Simulation summary

formula; space group; system; method; remark; result; experiment
AsTe2; C2/m; -; SCAN+rVV10; doubtful: the k-points may have missed a band edge, or a crossing of bands; computed minimum direct energy gap 0.333 eV; -
tetragonal CoTa2; I4/mcm; -0.8% uniaxial strain parallel to [001]; EAM (force field); -; "energy relative to the unstrained structure 0.392 meV per atom; uniaxial stress (+ tensile, − compressive) -0.988 GPa"; -
orthorhombic AuCr2N; Pmmn; -; PBEsol; "not the ground state; doubtful"; "lattice parameter a 2.810 Å; cell length b 3.890 Å; unit-cell edge length c 8.179 Å; density 11.70 g/cc; average nearest-neighbor distance 2.085 Å"; -
triclinic C26H10N4; P-1; P = 6 GPa; LDA; doubtful: the cell isn't fully relaxed; cell volume per atom 8.1 Å³ per atom; C26H10N4 (P-1) at ambient pressure: volume 12.45 Å³/atom (100 K, diffraction)